Computed values

When the (001) face of V4AgTe8 in F-43m (thickness t = 16.3 Å) is calculated with r2SCAN, the ⟨dNN⟩ is 2.691 Å, the film thickness t from the outermost nuclear positions is 14.66 Å and the shortest interatomic distance is 2.578 Å. Experimentally, GeSe2 (amorphous) has an optical gap of 2.18 eV (298 K, Tauc gap). We ran PBE0 on GeSe2 in C2/m and found that its calculated maximum bandgap in the neighbourhood of the Fermi energy is 2.559 eV and its calculated electronic gap between occupied and empty levels is 2.559 eV. We ran HSE06 on a neutral interstitial fluorine atom in Al6P2As3Sb in Pmm2 (24-site supercell, all Δμ = 0 relative to the elemental phases) (remark: doubtful: it includes the strain energy of another functional's geometry) and found that its formation energy is -2.62 eV. We ran HSE06 on Hg substituting for Zn (site 1 of 3) in SrZn11 in I41/amd (1 in 22) and found that its N(E) within ~0.4 eV of EF is 0.175 states/eV per atom. When an iron dopant on a vanadium site in VP2O7 in C2/c (1/4 substitution) is calculated with PBEsol, the total spin moment ms of the cell is 7 μ_B and the largest atomic spin magnetic moment is 3.645 μ_B. When TaSn2 (Fddd) is measured, the volume is 22.04 Å³/atom (diffraction). We ran r2SCAN on TaSn2 in I4/mcm and found that its volume is 22.3 Å^3/atom. We ran r2SCAN on NaCrF6 in Fm-3m and found that its ΔHf is -2.60 eV atom⁻¹. When the (001) face of FePSe in P2_1/c (thickness t = 7.9 Å) is calculated with r2SCAN, the calculated energy gap is 0.00 eV. When the (010) surface of Cd5STe4 in Cm (9.0 Å film) is calculated with PBEsol, the VBM depth below vacuum is 5.40 eV. When Ga4N2PAs in Pm is calculated with LDA, the N(E) within ~0.4 eV of EF is 0.093 states/eV per atom. When BaAs3 in P2_1/c is calculated with r2SCAN, the shortest interatomic distance is 2.422 Å. In experiments on NaC (Immm), the volume is 18.05 Å³/atom (diffraction). When NaC in Immm is calculated with r2SCAN, the volume is 17.6 Å^3/atom.